First-principles data

With DFT (PBE), we obtain for SnCuAg₂ (space group Pmm2) a bulk modulus K of 86 GPa.
Calculations on the neutral V_C defect (next to 6 Nb) in Nb₃HfC₄ (space group R-3m) (32-atom supercell, elemental reference states) with DFT (PBEsol) yield a defect formation enthalpy ΔH_f of 0.24 eV.
With DFT (PBEsol), we obtain for AgLi₂ (11-20) (space group R3m) (4.4-Å-thick slab) (remark: doubtful: it includes the strain energy of another functional's geometry) a surface energy γ of 0.62 J m⁻².
Calculations on AlGa₂As₃ (100) (space group Imm2) (8.1-Å-thick slab) with PBE+D3(BJ) yield an electron affinity of 3.93 eV.
With DFT (PBEsol), we obtain for TiRuNb2O8 (space group C222) a ρ_calc of 5.590 g/cm3, an average distance from each atom to its closest neighbor of 1.956 angstrom, a cell parameter a of 5.612 angstrom, a lattice parameter b of 8.679 angstrom, a unit-cell edge length c of 5.644 angstrom and a mean interatomic distance between titanium and its 6 nearest neighbouring atoms of 1.945 angstrom.
Calculations on the neutral V_Si defect (site 2 of 3) in open-framework Si (Si24) (36-atom supercell, elemental reference states) with rSCAN (remark: doubtful: it includes the strain energy of another functional's geometry) yield a defect formation enthalpy ΔH_f of 4.19 eV.
With MACE-MPA-0 (machine-learned potential), we obtain for the neutral V_Mg defect (site 1 of 3) in ZnMgO₂ (space group P3m1) (36-atom supercell, elemental reference states) a defect formation enthalpy ΔH_f of 6.88 eV.
With DFT (PBEsol), we obtain for GaInPAs (010) (space group Cm) (10.2-Å-thick slab) a surface energy γ of 0.65 J m⁻².
Calculations on the neutral V_Sc defect in B2 CuSc (space group Pm-3m) (32-atom supercell) with DFT (PBE) yield a DOS within ~0.4 eV of E_F of 0.834 states/eV per atom.
With r2SCAN meta-GGA, we obtain for the neutral V_Bi defect in BiGa₂Se₄ (space group P4/nnc) (28-atom supercell) a mean outward NN displacement Δr around the defect of -0.394 angstrom and a largest displacement of a host atom of 1.412 angstrom.
Calculations on baddeleyite-type TaNO (001) (5.1-Å-thick slab) with AM05 yield an electron affinity of 4.73 eV.
With DFT (PBEsol), we obtain for the (110) surface of Ni (space group Fm-3m) (14.7 Å film) a DOS within ~0.2 eV of E_F of 1.747 states/eV per atom, a spin polarisation in the vicinity of the Fermi level of -80.93 % and a maximum site-projected spin moment of 0.753 μ_B.
Calculations on Ti₃Hf (110) (space group P4/mmm) (4.2-Å-thick slab) with r2SCAN+SOC (remark: doubtful: it includes the strain energy of another functional's geometry) yield a surface energy γ of 1.52 J m⁻².
Experiment gives SrSe (Fm-3m) a static permittivity of 8.5. Calculations on rock-salt SrSe with DFT (PBE) yield a static relative permittivity of 11.9.
Calculations on CdZnSeTe (space group R3m) with DFT-LDA yield a cell parameter a of 4.216 angstrom and a unit-cell edge length c of 21.07 angstrom.
With MACE-MPA-0 (machine-learned potential), we obtain for a neutral Ni vacancy in CoNiB2 (space group Amm2) (24-atom cell, from the pure elements) a defect formation enthalpy ΔH_f of 1.37 eV.
With PW91, we obtain for the Cr_Fe defect in NiFe₂ (space group I4/mmm) (doped with 25% chromium and biaxially strained by -2% in the (001) plane) (remark: doubtful) a DOS within ~0.4 eV of E_F of 1.053 states/eV per atom, a spin polarisation in the vicinity of the Fermi level of -33.54 %, a total spin magnetic moment of the cell of 5.182 μ_B and a maximum site-projected spin moment of 2.278 μ_B.
Calculations on Zn substituting for In (site 2 of 2) in In2GaP3 (space group P3m1) (1 in 8) with DFT (PBEsol) yield a cell parameter a of 4.006 angstrom, a unit-cell edge length c of 9.916 angstrom, an average nearest-neighbor distance at the 4-coordinate dopant site of 2.354 angstrom and a change in average atomic volume of -2.479 %.
With DFT (PBE), we obtain for hcp Cd (space group P6₃/mmc) (remark: doubtful) a ⟨v_F⟩ of 12.22 10⁵ m/s.
With DFT (PBEsol), we obtain for Bi substituting for Ge in WGeSi (space group I4mm) (1 in 9) a cell parameter a of 3.281 angstrom, a unit-cell edge length c of 8.137 angstrom, an average nearest-neighbor distance at the 10-coordinate dopant site of 2.772 angstrom and a change in average atomic volume of 3.051 %.
With DFT (PBE), we obtain for the Sn_Tl defect (next to 1 As and 3 P) in AlTlPAs (space group R3m) (substituted fraction x = 1/8) (remark: doubtful) a substitutional energy of -0.19 eV.
Calculations on Cs₂SiF₆ (110) (space group Fm-3m) (6.3-Å-thick slab) with MS2 yield an ionization potential (IP) of 8.05 eV.
Calculations on the neutral V_Li defect in LiNO₃ (space group R-3c) (40-atom supercell, elemental reference states) with PBEsol+D3 (remark: doubtful: it includes the strain energy of another functional's geometry) yield a defect formation enthalpy ΔH_f of 5.48 eV.
Calculations on Cd₂RbCsBr₆ (space group Fm-3m) with AM05 yield a Hill shear modulus of 11.93 GPa, a Young's modulus (Voigt–Reuss–Hill average) of 30.86 GPa, a Γ-point frequency of the computational cell's topmost phonon branch of 173.4 1/cm, a Poisson's ratio ν_H in the Hill approximation of 0.293, an aggregate compressional wave velocity V_P of 3.016 km s⁻¹ and an isotropic aggregate V_S of 1.631 km s⁻¹.
Experiment gives the (110) surface of ZnSe (F-43m) an ionisation energy of 6.82 eV ((110) face). Calculations on zinc-blende ZnSe (110) (6.1-Å-thick slab) with DFT (PBE) yield an ionization potential (IP) of 5.71 eV.
With EAM (force field), we obtain for Ni₃Pd₂Co (010) (space group Amm2) (7.5-Å-thick slab) a surface energy γ of 1.72 J m⁻².
With DFT-LDA, we obtain for a two-dimensional structure of CdPbTe₂ (space group R3m) (1 layer thick) (remark: doubtful) an electron affinity of 4.48 eV.
Experiment gives In (I4/mmm) a mean surface energy of 0.6 J/m². Calculations on bcc In (111) (9.9-Å-thick slab) with PET-OMAD-S (machine-learned potential) yield a surface energy γ of 0.45 J m⁻².
Calculations on the neutral V_F defect in alpha-CaF₂ (24-atom supercell) with DFT-LDA yield a total spin magnetic moment of the cell of 1 μ_B and a maximum site-projected spin moment of 0.267 μ_B.
Calculations on Al₃GaSb₃Bi (space group Pmm2) with DFT (PBEsol) yield an orientationally averaged effective hole mass (harmonic average) of 0.091 m_e, a Hill shear modulus of 27.84 GPa, a Young's modulus (Voigt–Reuss–Hill average) of 70.60 GPa, a Γ-point frequency of the computational cell's topmost phonon branch of 323.1 1/cm, a mixing energy relative to Ga₄Sb₃Bi and Al₄Sb₃Bi in the Pmm2 structure of 4.996 meV per atom and a Poisson's ratio ν_H in the Hill approximation of 0.268.
With DFT (PBEsol), we obtain for V₂ZrN₃ (10-10) (space group P-3m1) (5.2-Å-thick slab) a vacuum work function of 4.59 eV.
Calculations on TlLiNa₂Te₃ (space group P4/mmm) with DFT (PBEsol) yield a Hill shear modulus of 7.00 GPa, a Young's modulus (Voigt–Reuss–Hill average) of 19.37 GPa and a Γ-point frequency of the computational cell's topmost phonon branch of 202.7 1/cm.